Calculated properties

r²SCAN+D3(BJ) gives SbTeSe4 [C2/c] a N(E) within ~0.4 eV of E_F of 0.352 states/eV per atom.
DFT (LDA) predicts that tetragonal CoMn [No. 123] (on the lattice of IrMn) has a N(E) within ~0.4 eV of E_F of 1.648 states/eV per atom and a highest spin magnetic moment among all atomic sites of 2.263 μ_B.
HISS gives orthorhombic ScFeC2 [No. 38] (+1.6% biaxial strain in the (001) plane, other dimensions held) a calculated energy gap of 0.00 eV.
DFT (PBEsol) predicts that triclinic CaGe2O5 (-0.75% biaxial strain in the (001) plane) has a calculated smallest valence-to-conduction band gap at the same k-point of 2.797 eV.
DFT (PBEsol) predicts that cubic ZrRuFeSn [No. 215] has an atomic volume of 15.5 Å³ per atom.
MVS gives trigonal Ti3Rh2Cu [No. 164] a calculated energy gap of 0.00 eV.
MACE-MPA-0 (machine-learned potential) predicts that rhombohedral Al6NAs5 [No. 146] has an atomic volume of 20.7 Å³ per atom.
DFT (r2SCAN) predicts that rhombohedral BeMg3S2Se2 [No. 160] has a lowest optical phonon frequency at Γ (imaginary shown as negative) of 46.17 1/cm.
DFT (PBEsol) gives BaAl2TiO6 [P4/mmm] an atomic volume of 10.2 Å³ per atom.
hybrid DFT (HSE06) gives SnSbF5 [P1] (on the lattice of GeSbF5) a calculated smallest valence-to-conduction band gap at the same k-point of 5.139 eV.
DFT (PBEsol) gives tetragonal UNi2P2 [No. 129] a bulk elastic modulus of 187 GPa.
DFT (LDA) predicts that trigonal Co6PtGe4 [No. 156] (-1.5% biaxial strain in the (0001) plane) has a N(E) within ~0.4 eV of E_F of 1.142 states/eV per atom, a spin polarization around the Fermi energy of -24.26 % and a highest spin magnetic moment among all atomic sites of 0.939 μ_B.
DFT (LDA) gives tetragonal Nb2Ge [No. 139] an atomic volume of 16.3 Å³ per atom.
rev-vdW-DF2 gives TaVS2Se2 [R3m] (on the lattice of TaMoS2Se2) a mean nearest-neighbor separation of 2.460 Å and a mean V-site bond distance (CN = 6) of 2.443 Å.
rMS-RPBEl gives trigonal Au2In2Sb [No. 164] an atomic volume of 23.9 Å³ per atom.
DFT (PBEsol) gives hexagonal ScSe [No. 194] (on the lattice of ScTe) a mean nearest-neighbor separation of 2.904 Å and a mean Se-site bond distance (CN = 6) of 2.904 Å.
PBEsol+DMFT predicts that cubic Na2AgRhCl6 [No. 225] has a calculated energy gap of 1.41 eV.
DFT (r2SCAN) gives trigonal RbGaBiH [No. 156] a stiffness matrix element C44 of 13.73 GPa, a Poisson's ratio ν_H in the Hill approximation of 0.240, a polycrystalline longitudinal sound velocity of 2.849 km/s, a transverse acoustic velocity v_T in polycrystalline form of 1.667 km/s and a Debye temperature from elastic constants of 181.6 K.
DFT (r2SCAN) gives tetragonal MgHgGe2P4 [No. 82] (+2.4% uniaxial strain along [001]) an atomic volume of 22.3 Å³ per atom.
r²SCAN+SOC predicts that LuAg2 [P6/mmm] (on the lattice of LuIn2) has a N(E) within ~0.2 eV of E_F of 0.681 states/eV per atom and an avg. Fermi velocity v_F of 5.886 10⁵ m/s.
rev-vdW-DF2 predicts that 4Ha-TaSe2 has an atomic volume of 22.0 Å³ per atom. As measured, TaSe2 (P63/mmc) has a volume of 21.67 Å³/atom (diffraction).
DFT (LDA) gives rhombohedral Ti2Ta5 [No. 166] a N(E) within ~0.2 eV of E_F of 1.685 states/eV per atom.
DFT (PBEsol) gives orthorhombic TiBi2Sb [No. 36] a ΔH_f of -0.15 eV atom⁻¹.
HISS+SOC predicts that hexagonal NaNbSe2 [No. 187] (on the lattice of NaNbS2) has a calculated energy gap of 1.00 eV.